DFT results

CaMgAsO4F (space group C2/c), at 4 GPa | GGA-PBEsol (remark: without LO-TO splitting) | highest-frequency Γ mode without LO–TO splitting: 856 cm⁻¹
CaGa2 (space group P63/mmc, #194) | GGA-PBEsol | a: 4.430 angstrom | lattice constant c: 7.206 angstrom | density ρ: 4.868 g/cm3 | ⟨d_NN⟩: 2.742 angstrom [experimental value: a = 4.471, c = 7.392 Å (Guinier powder XRD)]
CdZn2Se2Te (space group P3m1, #156) | PET-OMat-S+D3(BJ) (machine-learned potential) | Voigt–Reuss–Hill shear modulus: 18.60 GPa | isotropic Young's modulus in the Voigt–Reuss–Hill (VRH) scheme: 49.67 GPa | elastic modulus C11: 75.78 GPa | elastic modulus C12: 33.47 GPa | elastic modulus C13: 34.40 GPa | elastic modulus C33: 100.8 GPa
Ba2Ag2SeTeCl2 (space group P4mm, #99) | GGA-PBEsol | electron effective mass: 0.29 m0
RbMg4Sb3 (space group P4/mmm, #123) | HSE06 | theoretical energy band gap: 1.3 eV
TaNb5As2P4 (space group Imm2) | PET-OMAD-S (machine-learned potential) | cell volume per atom: 16 Å³/atom
Ga2Al2N3P (space group P3m1, #156) | LAK | cell volume per atom: 13 Å³/atom
Mg3Zn2SeTe4 (space group R3m, #160) | r²SCAN (remark: without LO-TO splitting) | highest-frequency Γ mode without LO–TO splitting: 317 cm⁻¹
Sr2MgAg (space group P4mm, #99) | GGA-PBEsol | elastic Debye temperature θ_D: 195.9 K
Ti2Rh2AsP (space group P-4m2, #115) | PET-OMAD-S (machine-learned potential) | cell volume per atom: 16 Å³/atom
HgBiOTe (space group Cmme, #67), at 1.5 GPa | r²SCAN | theoretical energy band gap: 0.0 eV
Cu4MnSe4 (space group I-42m), at 4 GPa | HSE06 | cell volume per atom: 19 Å³/atom
Ti2Pd2Ni2InAl (space group P-4m2), on the lattice of Ti2Pd2Au2InAl | optB88-vdW | near-Fermi-level density of states (DOS, window half-width ≈ 0.2 eV): 0.916 states/eV per atom
R-diniobium pentoxide, -1% uniaxial strain along [010] | GGA-PBEsol | low-frequency dielectric constant: 23 [experimental value: unstrained Nb2O5 (amorphous): static permittivity 40]
Cd2ZnTe3 (space group Cmc21, #36) | vdW-DF2 | hole conductivity effective mass (directional harmonic mean): 0.147 m0
Sr2GaO4 (space group I4/mmm, #139), on the lattice of Sr2AlO4 | r²SCAN | lowest zone-centre optic mode frequency (negative when imaginary): 125.7 cm⁻¹